| Crystal | Space group | Case | Theory | Remark | Result | observed |
|---|---|---|---|---|---|---|
| MoNbSi<sub>5</sub>Ti | P4/mmm | lattice fixed to that of TiNbMoAl<sub>5</sub> | r2SCAN meta-GGA | - | density of states N(E) averaged over approximately E<sub>F</sub> ± 0.2 eV 0.958 states/eV per atom | - |
| PdPtRu<sub>2</sub> | P4/mmm | - | DFT (PBEsol) | - | lowest ω<sub>opt</sub>(Γ) (< 0 if imaginary) 126.6 cm^-1 | - |
| Ga<sub>2</sub>GeTe<sub>4</sub> | R-3m | - | DFT-LDA | - | cell volume per atom 25.9 Å³/atom | - |
| CsH<sub>2</sub>I<sub>4</sub>K | I422 | - | DFT (PBEsol) | - | theoretical bandgap 3.74 eV | - |
| HgOSeY | C2 | - | TM | doubtful | m<sub>h</sub>* (harmonic average over directions) 0.761 m_0 | - |
| KRbS<sub>5</sub> | Cm | - | r2SCAN meta-GGA | - | lowest ω<sub>opt</sub>(Γ) (< 0 if imaginary) 35.25 cm^-1; mean electronic dielectric constant ε<sub>∞</sub> 3.289; long-wavelength refractive index n<sub>∞</sub> averaged over polarisation directions 1.814 | - |
| RuIn2 | Fddd | at 3 GPa | r²SCAN+SOC | - | cell volume per atom 17.9 Å³/atom | - |
| CdIn<sub>2</sub>SeTe<sub>3</sub> | P1 | - | MS0 | - | effective mass of electrons 0.13 m_0 | - |
| Ag<sub>2</sub>SSe<sub>3</sub>Y<sub>2</sub> | Cm | at 2 GPa | r2SCAN meta-GGA | - | d<sub>max</sub> from Y to its first coordination shell 2.874 angstrom; volume change -4.003 % | - |
| Ga4AlSb4As | I-4m2 | - | MS0 | - | effective mass of electrons 0.03 m_0 | - |
| SnGeHfO6 | P312 | - | MACE-MPA-0+D3(BJ) (machine-learned potential) | - | elastic stiffness c44 116.4 GPa; ν<sub>H</sub> 0.270; longitudinal wave velocity of the polycrystalline aggregate 6.474 km s⁻¹; transverse elastic wave velocity in the polycrystal 3.634 km s⁻¹; θ<sub>D</sub>^el 537.1 K | - |
| B2 VRu | Pm-3m | -1% biaxial strain in the (111) plane | DFT (PBEsol) | - | cell volume per atom 13.0 Å³/atom | unstrained VRu (Pm-3m): volume 13.50 Å³/atom (diffraction) |
| InO<sub>12</sub>Sc<sub>6</sub>Y | R-3 | - | DFT (PBEsol) | - | isotropic shear modulus μ (Hill approximation) 71.40 GPa; Young's modulus (Voigt–Reuss–Hill average) 188.2 GPa; elastic stiffness c11 272.0 GPa; elastic stiffness c12 107.0 GPa; elastic stiffness c13 136.8 GPa | - |
| Au<sub>4</sub>In<sub>7</sub>Pd | P-43m | - | HSE06 hybrid DFT | - | theoretical bandgap 0.00 eV | - |
| Ca<sub>2</sub>Se<sub>3</sub>Sn | P-3m1 | - | DFT (PBEsol) | doubtful | mean electronic dielectric constant ε<sub>∞</sub> 8.427; long-wavelength refractive index n<sub>∞</sub> averaged over polarisation directions 2.903 | - |
| AsBa<sub>3</sub>Be<sub>3</sub>H<sub>3</sub>P<sub>2</sub> | R3 | - | DFT (PBEsol) | - | ε<sub>s</sub> 14.7 | - |
| CoCuNiSn<sub>2</sub> | P3m1 | ε<sub>biax</sub> = -1% in the (11-20) plane | CHGNet 0.3.0 (machine-learned potential) | - | cell volume per atom 16.0 Å³/atom | - |
| Ba<sub>2</sub>BrClH<sub>2</sub>O<sub>2</sub> | P3m1 | - | HSE06 hybrid DFT | without LO-TO splitting | top zone-centre optical mode 3819 cm^-1 | - |
| CsHfLi<sub>2</sub>RbSe<sub>4</sub> | P2 | - | PET-MAD-S 1.6 (machine-learned potential) | - | isotropic shear modulus μ (Hill approximation) 10.31 GPa; Young's modulus (Voigt–Reuss–Hill average) 25.94 GPa; Γ-point frequency of the computational cell's topmost phonon branch 393.9 cm^-1; ν<sub>H</sub> 0.258; longitudinal wave velocity of the polycrystalline aggregate 2.695 km s⁻¹; transverse elastic wave velocity in the polycrystal 1.540 km s⁻¹ | - |
| Ag<sub>2</sub>Si<sub>2</sub>Y | I4/mmm | - | DFT (PBEsol) | - | density of states N(E) averaged over approximately E<sub>F</sub> ± 0.2 eV 0.206 states/eV per atom; isotropic shear modulus μ (Hill approximation) 60.33 GPa; Young's modulus (Voigt–Reuss–Hill average) 153.7 GPa; elastic stiffness c11 176.0 GPa; elastic stiffness c12 71.12 GPa; elastic stiffness c13 83.59 GPa | - |
| MoNbSe<sub>2</sub>Te<sub>2</sub> | P3m1 | - | rVV10 | without LO-TO splitting | top zone-centre optical mode 290 cm^-1 | - |
| LaLuO<sub>6</sub>Y<sub>2</sub> | Pm | +0.5% [100] uniaxial strain | r2SCAN meta-GGA | - | d<sub>max</sub> from Y to its first coordination shell 2.556 angstrom; ⟨ε<sub>⊥</sub>⟩ -0.127 % | - |
| Cl<sub>2</sub>PtS<sub>2</sub> | C2/m | - | HSE06+D3(BJ) | - | cell volume per atom 20.0 Å³/atom | - |
| NbPd<sub>2</sub>Ti | P4/mmm | - | HSE06 hybrid DFT | - | density of states N(E) averaged over approximately E<sub>F</sub> ± 0.2 eV 0.866 states/eV per atom; average electron speed at the Fermi level 4.560 10⁵ m/s; isotropic shear modulus μ (Hill approximation) 47.31 GPa; Young's modulus (Voigt–Reuss–Hill average) 130.9 GPa; elastic stiffness c11 214.0 GPa; elastic stiffness c12 196.1 GPa | - |